{"formula": "Hf2Ru2SiGe", "sg": "P-6m2", "case": "2:2 superlattice", "xc": "HSE06", "volume [Å³ per atom]": 16.2}
{"formula": "TiMoCu", "sg": "P4/nmm", "xc": "HSE06", "volume [Å³ per atom]": 14.5}
{"formula": "oP10-CrB4", "xc": "r²SCAN", "volume [Å³ per atom]": 7.3, "observed": "CrB4 (Immm): volume = 7.45 Å³/atom (diffraction)"}
{"formula": "ZrGaSn2", "sg": "I4/mmm", "xc": "PET-OMAD-S (machine-learned potential)", "volume [Å³ per atom]": 20.8}
{"formula": "LaCuAuGe2", "sg": "I-4m2", "xc": "PBEsol", "volume [Å³ per atom]": 19.0}
{"formula": "Ti2Cu3Ag3", "sg": "Pmm2", "case": "1 + 1 superlattice", "xc": "r²SCAN", "volume [Å³ per atom]": 14.9}
{"formula": "HfTiBr3Cl3", "sg": "P31m", "case": "1:1 superlattice", "xc": "rev-vdW-DF2", "volume [Å³ per atom]": 27.2}
{"formula": "PdTeSe", "sg": "P-3m1", "case": "4 + 4 superlattice", "xc": "LDA", "volume [Å³ per atom]": 21.1}
{"formula": "HfFeIr2Co2AlGa", "sg": "P-4m2", "case": "1:1 superlattice", "xc": "MACE-MPA-0 (machine-learned potential)", "volume [Å³ per atom]": 14.0}
{"formula": "delafossite AgAlO2", "sg": "R-3m", "xc": "HISS", "volume [Å³ per atom]": 10.9, "observed": "AgAlO2 (P63/mmc): volume = 11.09 Å³/atom (diffraction)"}
{"formula": "ordered Al0.5In0.5B2", "sg": "Pmmm", "case": "1:1 superlattice", "xc": "PET-OMAD-S (machine-learned potential)", "volume [Å³ per atom]": 10.1}
{"formula": "LaPtAuZn2", "sg": "P4/nmm", "xc": "PBEsol", "volume [Å³ per atom]": 19.4}
{"formula": "Au2Cu", "sg": "Cmcm", "xc": "PBEsol", "volume [Å³ per atom]": 15.2}
{"formula": "Ni2ZnHgGa2", "sg": "Pmmm", "case": "1 + 1 superlattice", "xc": "PET-OMat-S (machine-learned potential)", "volume [Å³ per atom]": 16.6}
{"formula": "V3Al", "sg": "Pm-3n", "xc": "PBEsol", "volume [Å³ per atom]": 13.5}
{"formula": "FePt4Pd3", "sg": "I4/mmm", "xc": "PBEsol", "volume [Å³ per atom]": 14.5}
{"formula": "TaTiRu2", "sg": "Pmma", "case": "1 + 1 superlattice", "xc": "PET-MAD-S 1.6 (machine-learned potential)", "volume [Å³ per atom]": 15.4}
{"formula": "La2ScGaC", "sg": "P4/mmm", "xc": "PBEsol", "volume [Å³ per atom]": 23.8}
{"formula": "TaTiCo2Pt2Al2", "sg": "Pmm2", "case": "1:1 superlattice", "xc": "r²SCAN", "volume [Å³ per atom]": 14.0}
{"formula": "ZrNiCuAl", "sg": "P-3m1", "xc": "PBEsol", "volume [Å³ per atom]": 14.6}
{"formula": "D023 ZrAl3", "sg": "I4/mmm", "xc": "r²SCAN", "volume [Å³ per atom]": 17.2, "observed": "volume = 17.34 Å³/atom (diffraction)"}
{"formula": "TaMoCu3Ni3", "sg": "P3m1", "case": "2:2 superlattice", "xc": "r²SCAN", "volume [Å³ per atom]": 12.4}
{"formula": "Ta5V5Cu2", "sg": "Pmma", "case": "2:2 superlattice", "xc": "PBEsol", "volume [Å³ per atom]": 14.8}
{"formula": "BaSrCu2Ge4", "sg": "Amm2", "case": "1:1 superlattice", "xc": "r²SCAN", "volume [Å³ per atom]": 21.7}
{"formula": "GdLuTi4Ir4", "sg": "P4/nmm", "case": "2:2 superlattice", "xc": "r²SCAN", "volume [Å³ per atom]": 19.1}
{"formula": "AgLaPd2Al2", "sg": "P-3m1", "xc": "PBEsol", "volume [Å³ per atom]": 18.9}
{"formula": "MnCoFe2Al8", "sg": "P4/mmm", "case": "1 + 1 superlattice", "xc": "PBEsol", "volume [Å³ per atom]": 12.6}
{"formula": "PdAu", "sg": "Pm-3m", "case": "1:1 superlattice", "xc": "r2SCAN-L", "volume [Å³ per atom]": 16.7}
{"formula": "CsK2Au3As2", "sg": "R-3m", "xc": "HSE06", "volume [Å³ per atom]": 29.9}
{"formula": "ordered CdSe0.5S0.5", "sg": "P3m1", "case": "1:1 superlattice", "xc": "PBEsol+D3(BJ)", "volume [Å³ per atom]": 25.5}
{"formula": "SrMgCoGa2", "sg": "P4/mmm", "xc": "MACE-MPA-0 (machine-learned potential)", "volume [Å³ per atom]": 21.3}
{"formula": "Zr3Cd", "sg": "Pm-3n", "xc": "PBEsol", "volume [Å³ per atom]": 21.2}